Calculated properties

Compound	Symmetry	System	measured	Functional	Remark	Result
Ga5AlP4As2	Pmm2	-	-	HSE	-	computed smallest direct gap 2.053 eV
Be₂SrPAs	I4mm, tetragonal	-	-	GGA-PBEsol	-	computed smallest direct gap 0.583 eV
scheelite-type ZrGeO₄	-	-	-	HSE06@PBE	-	computed smallest direct gap 6.087 eV
CsNO₃	Pmmn, orthorhombic	-	-	SOGGA	-	computed smallest direct gap 3.094 eV
Ga₃B₄As₇	R3m, rhombohedral	-	-	r²SCAN	-	computed smallest direct gap 0.532 eV
PbCdF₆	R3̄, rhombohedral	on the lattice of CdRhF6	-	GGA-PBEsol	-	computed smallest direct gap 2.398 eV
HgO	I4/m, tetragonal	-	-	GLLB-SC	-	computed smallest direct gap 2.374 eV
ZnMgBa₆Se₈	R32, rhombohedral	-	-	GGA-PBEsol	-	computed smallest direct gap 1.723 eV
gurimite (V₂Ba₃O₈)	-	-0.75% uniaxial strain along [1-100]	unstrained V2Ba3O8 (R-3m): band gap 3.8 eV (powder, diffuse reflectance)	PBE0	-	computed smallest direct gap 6.330 eV
Mg2CdHgZn2Te6	P2	+2.4% biaxial strain in the (001) plane	-	HSE	-	computed smallest direct gap 1.173 eV; energy relative to the unstrained cell 8.344 meV/atom; mean in-plane stress, positive in tension 1.857 GPa
KCdP	P4/nmm	-	-	HSE	-	computed smallest direct gap 1.232 eV
Sn₂GeSi₅	P3m1, trigonal	+1.6% biaxial strain in the (0001) plane	-	HISS+SOC	doubtful	computed smallest direct gap 0.259 eV
scheelite VLuO₄	-	-	VLuO4 (I41/amd): band gap 3.8 eV (single crystal)	TPSSh	-	computed smallest direct gap 3.571 eV
GaInSe₂I₂	Cm, monoclinic	-1.5% biaxial strain in the (010) plane	-	HSE06+D3(BJ)	-	computed smallest direct gap 1.948 eV; energy relative to the unstrained cell 1.846 meV/atom; mean in-plane stress, positive in tension -0.666 GPa
ZnBaO₂	Cmcm, orthorhombic	+2% biaxial strain in the (010) plane	-	DD-r2SCANH	-	computed smallest direct gap 4.814 eV
Cs2Hg3Pb2S8	P-1	-	-	HSE12s	-	computed smallest direct gap 2.160 eV; hole mass (harmonic mean over directions) 1.253 m_e
AlGaIn₆As₈	R3m, rhombohedral	-	-	HISS+SOC	-	computed smallest direct gap 0.667 eV
Mg₂Cd₃SeTe₄	I4̄m2, tetragonal	at 4 GPa	-	M06-SX	-	computed smallest direct gap 2.282 eV
sphalerite-type CdTe	-	-	band gap 1.45 eV (bulk)	optB88-vdW	-	computed smallest direct gap 0.473 eV
GaInPAs	R3m, rhombohedral	-1.5% biaxial strain in the (0001) plane	-	HSE	-	computed smallest direct gap 0.851 eV; energy relative to the unstrained cell 5.310 meV/atom; mean in-plane stress, positive in tension -2.384 GPa
LiO	P6̄m2, hexagonal	+1.5% shear strain between [0001] and [11-20]	unstrained LiO (P63/mmc): optical gap 3.0 eV (powder, 295 K, UV/Vis diffuse reflectance)	r2SCAN0	-	computed smallest direct gap 5.845 eV
Be₄MgS₂Se₃	Imm2, orthorhombic	-	-	PBE0-1/3	-	computed smallest direct gap 4.793 eV
PbSnZn₂Sb₄	I4̄, tetragonal	at 6 GPa	-	HSE	doubtful	computed smallest direct gap 0.407 eV
B₅N₄Sb	I4̄, tetragonal	-	-	HSE	-	computed smallest direct gap 3.972 eV; hole mass (harmonic mean over directions) 0.828 m_e
Ge₃N₄	I4̄3d, cubic	-	-	TASK	-	computed smallest direct gap 3.122 eV
BaCsBr₃	I4/mcm, tetragonal	-	-	LDA	-	computed smallest direct gap 3.910 eV
AuLaTe₂	Pnnm, orthorhombic	-	-	evGW0@r2SCAN	-	computed smallest direct gap 2.111 eV
AlCdSbS	R3m, rhombohedral	-	-	MS-PBEl	-	computed smallest direct gap 0.670 eV
Al₂Ag₂TeSe₃	C2, monoclinic	-	-	r²SCAN	-	computed smallest direct gap 1.694 eV
HfBaN₂	P4/nmm, tetragonal	-	smallest direct gap 2.18 eV (298 K, diffuse reflectance)	r2SCANh	-	computed smallest direct gap 2.345 eV
AlBrI2	P-1	-	-	LDA	-	computed smallest direct gap 2.789 eV
Cd₂MgSe₃	Cmc2₁, orthorhombic	-	-	HSE	-	computed smallest direct gap 2.223 eV